DFT results

| crystal | symmetry | case | method | atomic volume [Å³ per atom] | measured |
|---|---|---|---|---|---|
| As4S7 | P-1 | - | rVV10 | 24.7 | - |
| trigonal ordered HgS0.25Se0.5Te0.25 | P3m1 | - | DFT-LDA | 28.4 | - |
| tetragonal WAl | P4/mmm | - | HSEsol | 15.0 | - |
| orthorhombic BiCuO4 | Cmmm | (001) biaxial strain, ε = +1% | PET-OMat-S (machine-learned potential) | 12.5 | - |
| ZB gallium monoarsenide | - | (110) biaxial strain, ε = +1% | SevenNet-0+D3(BJ) (machine-learned potential) | 23.2 | unstrained GaAs (F-43m): volume 22.59 Å³/atom (diffraction) |
| monoclinic ordered InGaS2.5Se0.5 | C2 | - | hybrid DFT (HSE06) | 20.7 | - |
| orthorhombic ordered Mo0.25W0.75N | Amm2 | - | DFT (PBEsol) | 10.0 | - |
| orthorhombic TaMoAs2 | Imm2 | (100) biaxial strain, ε = +1% | rSCAN | 16.9 | - |
| tetragonal ordered InAs0.25P0.25Sb0.5 | I-4 | - | vdW-DF2 | 34.9 | - |
| cubic IrPdCuAl | F-43m | - | HISS | 13.2 | - |
| anti-La2O3-type trimagnesium dinitride | - | - | DFT (PBEsol) | 11.5 | - |
| monoclinic NaSbS | P2_1/m | - | MACE-MPA-0 (machine-learned potential) | 29.7 | - |